First-principles data

crystal & space group & system & functional & remark & result & measured \\
\hline
Cd4PbSe5 & Imm2 & -3% uniaxial strain along [001] & HSE06 & - & volume 30.8 Å3/atom & - \\
B2BaO6Pb & R-3 & - & HSE06 & - & theoretical band gap E_g 3.70 eV & - \\
AlGa2Mn5 & I4/mmm & - & rVV10 & not the ground state & net spin moment 1.19 μB/atom & - \\
AlCFe2Ni & P4/mmm & - & PBEsol+SOC & - & net spin moment 0.38 μB/atom & - \\
Al2B2Fe2Pd & Cmmm & -2.4% biaxial strain in the (001) plane & LDA & - & density of electronic states g(E) within roughly 0.2 eV on either side of the Fermi level 0.528 states/eV per atom; spin polarization near the Fermi level -13.76 %; maximum spin magnetic moment on a single atom 0.889 μB & - \\
Mg2LaAs2 & P-3m1 & +4.5% biaxial strain in the (0001) plane, other dimensions held & r2SCAN & - & density of electronic states g(E) within roughly 0.2 eV on either side of the Fermi level 0.439 states/eV per atom; ΔE vs. the undeformed cell 41.54 meV/atom; mean in-plane stress σ_∥ (positive = tensile) 5.614 GPa & - \\
Y2Si2O7 & Fd-3m & -0.5% uniaxial strain along [110] & r2SCAN & - & crystal density 5.179 g/cc; mean distance to the closest neighbouring atom 1.893 angstrom; shortest Y–X distance (X in the first shell) 2.080 angstrom; first-shell Y bond distance (max.) 2.081 angstrom; mean transverse strain ε_trans 0.130 % & unstrained Y2Si2O7 (phase not stated): density = 4.06 g/cm³ \\
NiWAs2 & P63/mmc & on the lattice of NiWP2 & PBEsol+DMFT & - & largest long-lived d-shell local moment in the paramagnetic state 0.000 μB; max. d-shell μ_inst 0.968 μB; mass enhancement factor 1.069 & - \\
CuGaPd2 & P4/mmm & - & PBEsol & - & lowest optical-branch frequency at the BZ center (negative for an imaginary mode) 115.7 1/cm & - \\
C2SSbZr4 & P-6m2 & - & SevenNet-l3i5 (machine-learned potential) & - & bulk modulus K 147 GPa & - \\
Sr2YVO6 & P21/c & at 8 GPa & PBEsol & - & theoretical smallest valence-to-conduction band gap at the same k-point 1.818 eV & - \\
C3InN6Y & Cm & - & HSE06 & - & theoretical band gap E_g 2.89 eV & - \\
C10H4F3NO2S & P21/c & at 8 GPa & rVV10 & - & volume 8.6 Å3/atom & C10H4F3NO2S (P21/c) at ambient pressure: volume = 11.35 Å³/atom (120 K, diffraction) \\
Ni3Pt7 & C2/m & spins alternating (010) planes & BEEF-vdW & - & density of electronic states g(E) within roughly 0.4 eV on either side of the Fermi level 1.547 states/eV per atom; maximum spin magnetic moment on a single atom 0.667 μB & - \\
Co2RhSc3 & P4/mmm & - & rMS-RPBEl & doubtful: the cells may be in different spin or electronic states, so their differences needn't come from the stated change & density of electronic states g(E) within roughly 0.4 eV on either side of the Fermi level 0.464 states/eV per atom & - \\
Cd3Se3Te2Zn2 & Cm & -2.25% uniaxial strain along [100] & GW (G₀W₀@PBEsol) & - & theoretical band gap E_g 1.19 eV & - \\
CoNi & Pmma & at 5 GPa & PBEsol & - & volume 10.2 Å3/atom & - \\
InSSb & C2/m & - & r2SCAN+D3(BJ) & - & hole conductivity effective mass (directional harmonic mean) 0.589 m0; Voigt–Reuss–Hill shear modulus 11.06 GPa; Young's modulus E in the Hill approximation 27.73 GPa; Poisson's ratio (Voigt–Reuss–Hill average) 0.254 & - \\
Fe5Sn & P-3m1 & - & PET-OMat-S (machine-learned potential) & - & volume 13.0 Å3/atom & - \\
thortveitite (O7Sc2Si2) & - & - & PBEsol & - & E_form -3.27 eV per atom & - \\
orthorhombic antiperovskite OSiSr3 & - & +4.5% shear strain between [010] and [001] & MS0 & - & theoretical smallest valence-to-conduction band gap at the same k-point 0.753 eV & OSiSr3 (Pnma): optical gap = 0.84 eV (from a Tauc plot for a direct gap, at room temperature, by diffuse reflectance, on a pressed powder) \\
AlAs2In2Sb & P-3m1 & -0.5% biaxial strain in the (0001) plane & PBEsol & - & density of electronic states g(E) within roughly 0.2 eV on either side of the Fermi level 0.458 states/eV per atom; ΔE vs. the undeformed cell 0.322 meV/atom; mean in-plane stress σ_∥ (positive = tensile) -0.437 GPa & - \\
CrMnV8 & C2/m & - & PBEsol & without LO-TO splitting & ω_max(Γ) 315 1/cm & - \\
CHf4N4Nb & R3m & - & BEEF-vdW & - & density of electronic states g(E) within roughly 0.2 eV on either side of the Fermi level 0.316 states/eV per atom & - \\
Co7CuN2 & P4/mmm & - & SevenNet-l3i5 (machine-learned potential) & - & volume 10.3 Å3/atom & - \\
SbSe2 & R-3m & - & HSE06+D3(BJ) & - & E_form -0.14 eV per atom & - \\
CaB2O3F2 & P31m & - & HSE06 & - & bulk modulus K 77 GPa & - \\
Al4Li3Mg & P-4m2 & - & r2SCAN & - & crystal density 1.896 g/cc; mean distance to the closest neighbouring atom 2.784 angstrom; a-axis lattice constant 4.323 angstrom; c lattice constant 7.170 angstrom; mean distance d_avg of the 10 nearest atoms from the Al site 2.858 angstrom & - \\
Pt2CuAgGa4 & Pm & - & vdW-DF2 & - & density of electronic states g(E) within roughly 0.2 eV on either side of the Fermi level 0.290 states/eV per atom & - \\
MnPd9W2 & P4/mmm & - & HSE06 & - & theoretical band gap E_g 0.00 eV & - \\
C14H8Se2 & P21/c & -1% biaxial strain in the (100) plane & B3PW91 & - & theoretical smallest valence-to-conduction band gap at the same k-point 3.556 eV & - \\
AsP3Sn4 & Pm-3m & - & HSE12s & - & theoretical band gap E_g 0.00 eV & - \\